Computed values

crystal, space group, system, theory, result, experiment
rhombohedral Mg2TiGeSe6, R3, -, HSE12s, "calculated direct gap E_g,dir 0.661 eV", -
monoclinic Ga3Al2As3P2, Cm, under +0.75% shear between [001] and [010], GW (G₀W₀@PBEsol), "calculated direct gap E_g,dir 1.966 eV", -
orthorhombic barium peroxide (BaO2), Cmcm, -, DD-r2SCANH, "calculated direct gap E_g,dir 6.106 eV", -
rhombohedral CdZn4Se2Te3, R3m, +2% [1-100] uniaxial strain, HSE06, "calculated direct gap E_g,dir 1.060 eV; E(ε) − E(0) 2.070 meV per atom; uniaxial normal stress (compression negative) 1.198 GPa", -
rhombohedral fluorine (F), R-3m, at 4.5 GPa, RS-DDH, "calculated direct gap E_g,dir 8.759 eV", -
orthorhombic Cs3Li2Br5, Imm2, -, AM05, "calculated direct gap E_g,dir 4.406 eV", -
orthorhombic GeZr2TiO8, Cmm2, -, GW (G₀W₀@HSE06), "calculated direct gap E_g,dir 4.319 eV", -
fergusonite lutetium niobate, C2/c, "(001) biaxial strain, ε = -1%", HSE06, "calculated direct gap E_g,dir 5.423 eV; E(ε) − E(0) 1.566 meV per atom; half-trace of the in-plane stress tensor (compression negative) -2.272 GPa", -
Zr3Pd4Sb4, I-42m, -, SCAN, "calculated direct gap E_g,dir 1.211 eV", -
orthorhombic Cu2CdGeS2Se2, Fmm2, "(001) biaxial strain, ε = -3.6%", HSE06, "calculated direct gap E_g,dir 1.312 eV; E(ε) − E(0) 15.13 meV per atom; half-trace of the in-plane stress tensor (compression negative) -3.188 GPa", -
YScInN3, Imm2, -1.5% biaxial strain in the (001) plane, RS-DDH, "calculated direct gap E_g,dir 2.279 eV", -
antifluorite lithia, -, +1% [001] uniaxial strain, DD-RSH-CAM, "calculated direct gap E_g,dir 9.105 eV", -
BiSbO4, Cm, -, HSE06, "calculated direct gap E_g,dir 4.504 eV", -
FeGa3, P42/mnm, -, LDA, "calculated direct gap E_g,dir 0.639 eV", -
trigonal CdZn7S5Se3, P3m1, cell parameters taken from MgZn7S5Se3, DSH, "calculated direct gap E_g,dir 2.378 eV", -
WO2Cl2, Pmc21, -3% biaxial strain in the (100) plane, M08-SO, "calculated direct gap E_g,dir 5.352 eV", unstrained WO2Cl2 (Cc): band gap 2.8 eV (UV-vis diffuse reflectance)